Calculated properties

scandium aluminum nitride Sc3AlN4 in R-3m, #166 / r2SCAN meta-GGA / volume 11 Å³ per atom
yttrium scandium aluminum nitride YScAlN3 in I4mm, #107, 12 GPa / CHGNet 0.3.0+D3(BJ) (machine-learned potential) / volume 11 Å³ per atom
hafnium scandium nitride HfSc3N4 in Pm-3m, #221, ε_[001] = +1.5%, uniaxial / MACE-MPA-0 (machine-learned potential) / volume 12 Å³ per atom
ZrTi2Si2Ge in Cmmm / PET-OMat-S (machine-learned potential) / volume 16 Å³ per atom
cadmium zinc tin oxide CdZnSn2O6 in R3, #146 / DFT (PBEsol) / volume 12 Å³ per atom
TiHfCN in P4/mmm, #123 / DFT (PBE) / volume 11 Å³ per atom
PbGeF2I2 in R-3m, #166 / DFT-LDA / volume 24 Å³ per atom
thortveitite (scandium pyrosilicate) in C2/m, #12, (001) in-plane biaxial strain of +2% / PET-OMat-S+D3(BJ) (machine-learned potential) / volume 12 Å³ per atom; vs experiment: unstrained Sc2Si2O7 (C2/m): volume 11.47 Å³/atom (diffraction)
CsMgCrF6 in Imma / PBE+U / volume 16 Å³ per atom
Al5PAs2Sb2 in Cm, #8, ε_[001] = -2.4%, uniaxial / DFT (PBE) / volume 25 Å³ per atom
intermetallic TaMnCoAl in F-43m, #216 / DFT (PBE) / volume 13 Å³ per atom
ZrSi5N8 in Pm, #6 / DFT (PBE) / volume 12 Å³ per atom
intermetallic Ag2Ga3 in P-3m1, #164 / r2SCAN meta-GGA / volume 19 Å³ per atom
titanium tin oxide Ti2SnO6 in C2, #5 / PET-OMat-S (machine-learned potential) / volume 20 Å³ per atom
η2-AlCu in C2/m, #12, (100) in-plane biaxial strain of -2.4% / PET-MAD-S 1.6 (machine-learned potential) / volume 13 Å³ per atom; vs experiment: unstrained AlCu (C2/m): volume 14.03 Å³/atom (diffraction)
tin carbide Sn5C3 in P-43m, #215 / DFT (PBE) / volume 21 Å³ per atom
intermetallic Co3Pd in Imm2, #44, ε_[100] = -3%, uniaxial / MEAM (force field) / volume 12 Å³ per atom
TaNBr in Cmmm, #65, 8 GPa / SevenNet-0 (machine-learned potential) / volume 16 Å³ per atom
full-Heusler CrCo2Al, (111) in-plane biaxial strain of +0.5% / MACE-MPA-0 (machine-learned potential) / volume 12 Å³ per atom
In4TeSeS2 in Pm, #6 / PET-OMat-S (machine-learned potential) (remark: doubtful: it relaxed to a cell whose proportions differ from the given one's by over 8%) / volume 30 Å³ per atom
GdCo3B2 in P6/mmm / SevenNet-l3i5 (machine-learned potential) / volume 11 Å³ per atom; vs experiment: volume 11.15 Å³/atom (diffraction)
Cd2SnSiO6 in R3, #146, (10-10) in-plane biaxial strain of -3.6% / PET-OMat-S (machine-learned potential) / volume 12 Å³ per atom
ScFeO3 in R3c / PET-OMat-S (machine-learned potential) / volume 11 Å³ per atom
cobalt nickel silicide Co2Ni3Si10 in I4/mmm, #139, (001) in-plane biaxial strain of -3% / r2SCAN meta-GGA / volume 12 Å³ per atom